DFT results

MnAgAl2 in P4/mmm, (110) surface, 7.9 Å film / DFT-PBEsol / vacuum work function: 4.73 eV
TaNb5Mo6 in Immm, (001) surface, 20.3 Å film / hybrid DFT (HSE06) / vacuum work function: 4.55 eV
AuZn2Ga, (110) film, about 7 Å thick / DFT (r2SCAN) / vacuum work function: 4.45 eV
tetragonal intermetallic Ti<sub>2</sub>MoCu in No. 123, (1 1 0) facet, 8.9 Å film / r²SCAN+SOC / vacuum work function: 4.46 eV
monoclinic tantalum molybdenum selenide (TaMoSe<sub>4</sub>) in No. 6, two-dimensional (2D) nanosheet, 2 layers / HSE06+D3(BJ) / vacuum work function: 5.70 eV
hexagonal intermetallic TaIrCo in No. 194, (10-10) facet, 7.3 Å film / vdW-DF-cx / vacuum work function: 3.89 eV
Nb2Ru in P-3m1, (10-10) surface, 15.6 Å film / hybrid DFT (HSE06) / vacuum work function: 3.79 eV
tetragonal intermetallic Zr<sub>2</sub>InAl in No. 119, (1 0 0) facet, 4.1 Å film / DFT (r2SCAN) / vacuum work function: 3.79 eV
tetragonal intermetallic CaAu<sub>2</sub>GaAl in No. 119, (1 0 0) facet, 8.3 Å film / v2-sregTM / vacuum work function: 3.98 eV
hexagonal lanthanum nickel germanide (LaNiGe) in No. 194, (11-20) facet, 8.2 Å film / r²SCAN+rVV10 / vacuum work function: 3.77 eV
ScAs (scandium arsenide), (001)-oriented film, about 14 Å thick, with Lu for the outermost Sc / r²SCAN+SOC / vacuum work function: 4.11 eV
orthorhombic cobalt silicide (Co<sub>3</sub>Si) in No. 63, (0 0 1) facet, 7.3 Å film / HISS (remark: doubtful) / vacuum work function: 4.39 eV
rhombohedral intermetallic Ba<sub>2</sub>Pt in No. 166, (11-20) facet, 11.3 Å film / TM / vacuum work function: 2.34 eV
orthorhombic intermetallic Ni<sub>6</sub>GaAl<sub>5</sub> in No. 65, (0 1 0) facet, 12.2 Å film / DFT (r2SCAN) / vacuum work function: 4.81 eV
hcp calcium, (0001) facet, 16.0 Å film / DFT (r2SCAN) / vacuum work function: 3.10 eV; vs experiment: Ca (Fm-3m): work function 2.87 eV
monoclinic Nb<sub>4</sub>TaSe<sub>2</sub>S<sub>2</sub> in No. 12, (0 0 1) facet, 20.8 Å film / hybrid DFT (HSE06) / vacuum work function: 4.20 eV
Ti2WB2 in P4/mbm, (100) surface, 12.0 Å film / DFT (LDA) / vacuum work function: 4.12 eV
Ta10Nb3 in P-1, (010) surface, 5.4 Å film / r²SCAN+SOC / vacuum work function: 3.86 eV
tetragonal intermetallic V<sub>2</sub>Pd<sub>3</sub> in No. 139, (1 1 0) facet, 3.8 Å film / hybrid DFT (HSE06) / vacuum work function: 4.39 eV
monoclinic Mo<sub>2</sub>Se<sub>3</sub>Te in No. 6, two-dimensional (2D) nanosheet, 3 layers / r²SCAN+rVV10 (remark: doubtful) / vacuum work function: 5.41 eV
monoclinic Mo<sub>2</sub>AsS<sub>2</sub> in No. 11, (0 1 0) facet, 7.9 Å film / r²SCAN+rVV10 / vacuum work function: 4.62 eV
monoclinic intermetallic NiAu<sub>5</sub> in No. 12, (1 0 0) facet, 4.4 Å film / DFT (r2SCAN) (remark: doubtful: the cell's symmetry or starting geometry may have kept it from a lower structure) / vacuum work function: 5.13 eV
tetragonal intermetallic TaNb<sub>4</sub> in No. 87, (0 0 1) facet, 4.9 Å film / DFT (r2SCAN) / vacuum work function: 3.66 eV
hexagonal AuV<sub>4</sub>C<sub>2</sub>S in No. 187, (11-20) facet, 7.5 Å film / HISS / vacuum work function: 4.26 eV